crystal  space group  case  theory  result  expt.
Hf3Cr2N5  R-3m  -  MACE-MPA-0 (machine-learned potential)  Hill shear modulus 101.4 GPa; VRH Young's modulus 266.3 GPa; C11 392.4 GPa; C12 177.3 GPa; C13 159.8 GPa; C33 360.6 GPa  -
Mg3FeB8  Cmmm  -  PET-OMat-S (machine-learned potential)  Hill shear modulus 137.2 GPa; VRH Young's modulus 321.2 GPa; VRH Poisson's ratio 0.170; aggregate compressional wave velocity VP 10.17 km s⁻¹; transverse acoustic velocity vT in polycrystalline form 6.412 km s⁻¹; Debye temperature derived from elastic moduli 1013 K  -
Mo  Im-3m  -  PET-MAD-S 1.6 (machine-learned potential)  Hill shear modulus 102.0 GPa; VRH Young's modulus 256.1 GPa; C11 309.4 GPa; C12 106.3 GPa; C44 102.4 GPa; VRH Poisson's ratio 0.255  shear modulus = 117 GPa (297 K), Young's modulus = 329 GPa (fibre), C11 = 460 GPa (bcc, single crystal, 298 K), C12 = 163 GPa (body-centered cubic, quoted earlier experiment), C44 = 109 GPa (bcc, single crystal, 300 K), Poisson's ratio = 0.31 (bcc, 298 K)
α-NaFeO2-type SrHfN2  -  -  rev-vdW-DF2  Hill shear modulus 119.9 GPa; VRH Young's modulus 287.6 GPa; C11 325.8 GPa; C12 78.08 GPa; C13 68.20 GPa  -
TiGe3C4  P3m1  -  PET-OMat-S (machine-learned potential)  Hill shear modulus 96.61 GPa; VRH Young's modulus 241.2 GPa; C11 327.7 GPa; C12 88.76 GPa; C13 68.35 GPa; C33 331.7 GPa  -
Hf2Ti5N7  C2/m  C2/m site ordering, fraction of unlike pairs = 52%  GFN1-xTB (tight binding)  Hill shear modulus 107.8 GPa; VRH Young's modulus 277.2 GPa; VRH Poisson's ratio 0.286; aggregate compressional wave velocity VP 6.423 km s⁻¹; transverse acoustic velocity vT in polycrystalline form 3.515 km s⁻¹; Debye temperature derived from elastic moduli 552.0 K  -
In3GaP3Sb  Pm  -  PBEsol  Hill shear modulus 30.10 GPa; VRH Young's modulus 77.48 GPa; VRH Poisson's ratio 0.287; HV (empirical estimate) 4.545 GPa; aggregate compressional wave velocity VP 4.494 km s⁻¹; transverse acoustic velocity vT in polycrystalline form 2.456 km s⁻¹  -
Nb3Mo3PtAl  Pmm2  -  PET-MAD-S 1.6 (machine-learned potential)  Hill shear modulus 98.15 GPa; VRH Young's modulus 250.7 GPa  -
Mg2ZnCu3  R-3m  -  SevenNet-0 (machine-learned potential)  Hill shear modulus 27.60 GPa; VRH Young's modulus 74.86 GPa; C11 126.0 GPa; C12 66.55 GPa; C13 64.35 GPa; C33 137.8 GPa  -
In4P3Sb  P3m1  -  PET-OMat-S (machine-learned potential)  Hill shear modulus 23.60 GPa; VRH Young's modulus 61.07 GPa; C11 79.48 GPa; C12 36.06 GPa; C13 28.57 GPa; C33 99.42 GPa  -
NiAs-type MgTe  P63/mmc  -  SevenNet-0+D3(BJ) (machine-learned potential)  Hill shear modulus 18.74 GPa; VRH Young's modulus 50.39 GPa; energy difference ΔE with respect to the wurtzite phase 0.15 meV per atom  -
In3Ga2PAs4  R3m  -  GFN1-xTB (tight binding)  Hill shear modulus 17.00 GPa; VRH Young's modulus 46.58 GPa; C11 87.88 GPa; C12 43.72 GPa; C13 41.73 GPa; C33 108.3 GPa  -